Computed values

When SnCo (P6/mmm) is measured, the formation enthalpy is -7 kcal/mol (298 K). Within LAK, SnCo (P6$_3$/mmc, hexagonal) is found to have a formation energy of 0.43 eV/atom.
Al$_3$InP$_2$As$_2$ (R3m, rhombohedral) (under 4 GPa) was studied in HSE06, where its computed smallest direct gap equals 2.732 eV.
Within r²SCAN, SnPd$_3$Mg$_2$ (P$\bar{3}$m1, trigonal) is found to have a phonon-limited resistivity at 300 K of 8.5 μΩ cm.
Hg$_7$ZnSSe$_7$ (P3m1, trigonal) was studied in PET-MAD-S 1.6+D3(BJ) (machine-learned potential), where its elastic constant C44 equals 12.55 GPa, its Poisson's ratio (Hill average) equals 0.371, its longitudinal speed of sound in a polycrystal equals 3.028 km/s, its transverse speed of sound in a polycrystal equals 1.370 km/s and its elastic Debye temperature equals 151.6 K.
Ta4CuAg3Al4 (P2/m) was studied in EAM (force field) (remark: doubtful: it relaxed to a cell whose proportions differ from the given one's by over 8%), where its highest zone-centre vibration of the computed cell equals 422.2 cm⁻¹ and its energy of mixing from TaCuAl and TaAgAl in the Imma structure equals 6.083 meV/atom.
Within PBEsol+D3, Al$_3$As$_2$Sb (P3m1, trigonal) is found to have a lowest optical phonon at the zone centre (negative if imaginary) of 50.89 cm⁻¹.
Within PET-OMAD-S (machine-learned potential), TiZnN$_2$ (P3m1, trigonal) is found to have a formation energy of -0.96 eV/atom.
Within DD-r2SCANH, AlGa$_3$PAs$_3$ (Pmm2, orthorhombic) is found to have a computed band gap of 1.98 eV.
When MgGeO3 (Pbca) is measured, the optical gap is 5.68 eV (polycrystal, 295 K, diffuse reflectance). perovskite MgGeO$_3$ was studied in HSE06, where its computed band gap equals 5.07 eV.
Within r²SCAN, PdTiGe (P$\bar{6}$2m, hexagonal) (biaxial ε$_∥$ = +2.4%, (0001) plane) (remark: without LO-TO splitting) is found to have a highest zone-center phonon frequency of 250 cm-1.
CaMgGa3 (I-4m2) was studied in PBEsol, where its lowest optical phonon at the zone centre (negative if imaginary) equals 88.91 cm⁻¹.
MgCd$_4$S$_4$Te (I$\bar{4}$m2, tetragonal) was studied in PET-MAD-S 1.6 (machine-learned potential), where its shear modulus (Hill average) equals 16.58 GPa, its Young's modulus (Hill average) equals 45.13 GPa, its elastic constant C11 equals 82.85 GPa, its elastic constant C12 equals 34.10 GPa, its elastic constant C13 equals 48.29 GPa and its elastic constant C33 equals 62.03 GPa.
HfTaZn (Fmmm) was studied in r²SCAN, where its volume equals 17.7 Å³/atom.
Within PBEsol, ZnMoO4 (P2/c) (-4.5% biaxial strain in the (100) plane) is found to have an energy relative to the unstrained cell of 33.65 meV/atom and a mean in-plane stress, positive in tension of -11.38 GPa.
PtK$_2$Se$_2$ (Cmc2$_1$, orthorhombic) (lattice parameters set to K$_2$PtS$_2$ values) was studied in r²SCAN, where its static dielectric constant equals 7.6.
Within r²SCAN, Pd$_2$PtSi$_2$ (P4/mbm, tetragonal) is found to have a density of 10.77 g/cm³, a mean distance to the nearest neighbour of 2.504 Å, a lattice constant a of 6.377 Å, a lattice constant c of 3.518 Å and a mean distance from the Pd site to its 13 nearest neighbours of 2.843 Å.